{"compound": "CaO6Ta2", "space_group": "No. 123", "system": "cell parameters taken from SrTa2O6", "method": "r2SCAN0", "calculated band-gap energy [eV]": 4.57, "experiment": "unstrained CaO6Ta2 (phase not stated): band gap 4.0 eV"}
{"compound": "Fe5Co4Pt", "space_group": "P4/mmm", "method": "MACE-MPA-0 (machine-learned potential)", "remark": "without LO-TO splitting", "ω_max(Γ) [1/cm]": 258}
{"compound": "Ge4PbSe3Te2", "space_group": "No. 107", "method": "MACE-MPA-0 (machine-learned potential)", "formation energy per atom [eV/atom]": -0.21}
{"compound": "Rh", "space_group": "Fm-3m", "system": "+2% biaxial strain in the (110) plane", "method": "HISS", "calculated band-gap energy [eV]": 0.00, "experiment": "unstrained Rh (Fm-3m): band gap 0 eV (a metal, no gap)"}